DFT results

Task: estimate the r2SCAN+rVV10 result for IrSi$_{3}$Th (space group I4mm, no. 107).
Answer: average volume per atom 17.6 Å^3/atom

Q: What does r2SCAN+D4 give for AuH$_{2}$Li$_{3}$O$_{2}$ (space group Pmmn, no. 59)?
A: The formation energy from the elements is -1.27 eV per atom.

Q: What does r2SCAN+rVV10 give for CsO$_{4}$SnV (space group P3m1, no. 156)?
A: The crystallographic density D$_{x}$ is 4.05 g/cc, the decomposition energy (negative if stable) is 41 meV atom⁻¹ and the crystal binding energy relative to isolated atoms is 5.18 eV per atom.

Q: What does r2SCAN+rVV10 give for AsBrHg$_{3}$Se$_{4}$ (space group P6$_{3}$mc, no. 186)?
A: The magnetic moment per atom is 0.00 μ_B/atom.

Q: What does r2SCAN+rVV10 give for GaIN$_{2}$Sr$_{2}$ (space group R-3m, no. 166)?
A: The m$_{e}$* is 0.44 m₀.

Q: What does DFT (r2SCAN) give for Hg$_{4}$LuMg$_{2}$Y (space group P4/mmm, no. 123)?
A: The average volume per atom is 22.2 Å^3/atom.

Q: What does r2SCAN+rVV10 give for Ag$_{2}$CaNaTe$_{4}$ (space group I4mm, no. 107)?
A: The average volume per atom is 26.8 Å^3/atom.

Task: estimate the DFT (r2SCAN) result for Au$_{5}$Sr (space group P6/mmm, no. 191).
Answer: calculated band gap E$_{g}$ 0.00 eV

Q: What does a learned potential, on a structure that the potential relaxed and DFT didn't give for LiCuSi (space group P63/mmc)?
A: The volume of the MLFF-optimized structure without DFT optimization is 12.94 Å^3/atom, the ΔE$_{f}$ with both energy and relaxation from an ML potential instead of DFT is -0.114 eV per atom and the machine-learned force field energy above the hull of competing phases (MLFF-optimised geometry, not optimised by DFT) is 82 meV atom⁻¹.

Task: estimate the DFT (r2SCAN) result for BiI$_{6}$Y (space group P-31m, no. 162).
Answer: formation energy from the elements -1.05 eV per atom

Task: estimate the linear response in PBEsol result for PtSeTe (space group P3m1, no. 156).
Answer: λ 0.30

Task: estimate the Boltzmann equation in PET-OMat (on a structure that the potential relaxed and DFT didn't) result for Cu$_{2}$LiS$_{4}$V (space group I-4, no. 82) (temperature: 300).
Answer: direction-averaged lattice thermal conductivity at 300 K from the phonon BTE with a machine-learning interatomic potential 3.80 W m-1 K-1, largest principal value of the lattice thermal conductivity tensor at 300 K (machine learning interatomic potential, phonon BTE) 5.20 W m-1 K-1, phonon thermal conductivity κ$_{ph}$ in the direction where it is lowest, from the Boltzmann equation with an ML potential at 300 K 1.00 W m-1 K-1, anisotropy factor κ$_{lat}$(max)/κ$_{lat}$(min) at T = 300 K from the BTE with MLIP force constants 5.36, isotropic average of κ$_{l}$ at 300 K in the absence of isotopic disorder (MLFF-based Boltzmann transport calculation) 3.80 W m-1 K-1 and MLIP-predicted mean relative line width of the phonon modes at 300 K from the Peierls-Boltzmann equation 3.5 %

Task: estimate the DFT (PBEsol) result for Nb$_{6}$SbSn (space group Pm-3, no. 200).
Answer: room-temperature resistivity 140.6 uOhm cm

Q: What does r2SCAN+rVV10 give for NdCo4B4 (space group P42/n)?
A: The crystallographic density D$_{x}$ is 7.62 g/cc, the decomposition energy (negative if stable) is -3 meV atom⁻¹ and the density of states at the Fermi level is 0.38 per eV per atom.

Q: What does DFT (r2SCAN) give for LiPt2Be (space group Fm-3m)?
A: The magnetic moment per atom is 0.00 μ_B/atom.

Q: What does hybrid DFT (HSE06) give for BCl$_{3}$F$_{4}$Sn$_{2}$ (space group P31m, no. 157)?
A: The calculated band gap E$_{g}$ is 3.53 eV.

Q: What does DFT (PBEsol) give for Hg$_{4}$Rh (space group Im-3m, no. 229)?
A: The formation energy from the elements is -0.05 eV per atom.

Q: What does r2SCAN, averaged at 300 K give for AlO$_{2}$Tl (space group I-42d, no. 122)?
A: The average effective mass of holes is 1.70 m₀.

Q: What does DFT (r2SCAN) give for Sr3Ga2Si2 (space group Immm)?
A: The crystallographic density D$_{x}$ is 4.04 g/cc, the decomposition energy (negative if stable) is -14 meV atom⁻¹, the crystal binding energy relative to isolated atoms is 3.50 eV per atom and the density of states at the Fermi level is 0.27 per eV per atom.

Task: estimate the hybrid DFT (HSE06) result for CaMn$_{2}$Sb$_{2}$ (space group P-3m1, no. 164).
Answer: calculated band gap E$_{g}$ 0.90 eV

Task: estimate the PBEsol, with HSE06's band energies result for H$_{2}$Mg (space group I4$_{1}$/amd, no. 141) (carriers: holes).
Answer: hole mobility along the highest-mobility axis (full matrix elements) 190 cm²/(V s), in-plane hole mobility (ab plane of a tetragonal, trigonal or hexagonal crystal) 190 cm²/(V s), mobility of holes in the c direction for tetragonal, trigonal or hexagonal symmetry 31 cm²/(V s), hole weighted mobility μ$_{w}$ (mobility × DOS mass^(3/2)) 150 cm²/(V s), hole momentum relaxation time 60 fs and abs(S) at n$_{h}$ = 10¹⁸ cm⁻³ (same model) 450 uV/K

Q: What does r2SCAN+rVV10 give for hexagonal Sm3AgSiSe4S3 (space group P63) (remark: 4f levels left out)?
A: The calculated minimum direct band gap is 2.20 eV.

Task: estimate the r2SCAN+rVV10 result for BaPtS$_{2}$ (space group P4/mbm, no. 127).
Answer: formation energy from the elements -1.46 eV per atom

Task: estimate the r2SCAN, harmonic result for AsCs$_{8}$F$_{21}$Hf$_{4}$ (space group P321, no. 150).
Answer: minimum optical phonon frequency at q = 0 (r2SCAN, imaginary given as negative) -34 cm-1, frequency of the top phonon branch at Γ at the r2SCAN level, ignoring LO-TO splitting 579 cm-1, ω$_{min}$ at cell-doubling q-points (r2SCAN, negative if imaginary) -34 cm-1, largest imaginary phonon frequency (r2SCAN, given as negative, 0 if none) -34 cm-1 and highest phonon frequency calculated with r2SCAN 580 cm-1

Task: estimate the DFT (r2SCAN) result for Mo$_{2}$Rh$_{3}$Si$_{4}$Ta$_{3}$ (space group Pm, no. 6).
Answer: calculated band gap E$_{g}$ 0.00 eV

Task: estimate the r2SCAN+rVV10 result for AgLaS$_{4}$Si (space group Ama2, no. 40).
Answer: crystallographic density D$_{x}$ 4.30 g/cc and crystal binding energy relative to isolated atoms 4.82 eV per atom

Task: estimate the DFT (r2SCAN) result for LuZnSn (space group P63/mmc).
Answer: signed spin polarisation of the current (majority +, minority −) 0.0 %, intraband plasma frequency maximised over crystal directions 2.88 eV, resistivity × mean free path (ρλ) 46.4 10⁻¹⁶ Ω m², best-axis ρλ product 38.5 10⁻¹⁶ Ω m² and v$_{F}$ (rms) 6.39 10⁵ m/s

Q: What does hybrid DFT (HSE06) give for FTl-I?
A: The calculated minimum direct band gap is 3.72 eV.

Task: estimate the r2SCAN, of the electrons alone, at long wavelengths result for F$_{6}$Rb$_{3}$Tb (space group I4/m, no. 87).
Answer: index of refraction (n) 1.416 and birefringence 0.012

Q: What does isotropic Eliashberg theory in PBEsol give for RuZn$_{3}$ (space group P6$_{3}$/mmc, no. 194)?
A: The superconducting T$_{c}$ within the isotropic approximation to Eliashberg theory is 0.1 K.

Q: What does DFT (r2SCAN) give for CdN$_{3}$NbSr (space group Cc, no. 9)?
A: The formation energy from the elements is -0.84 eV per atom.

Q: What does r2SCAN+rVV10, at 300 K with vibrations give for rock-salt LaSe?
A: The V(300 K) from r2SCAN with phonon contributions is 28.37 Å^3/atom.
Experimentally, it has a volume of 27.60 Å³/atom (diffraction).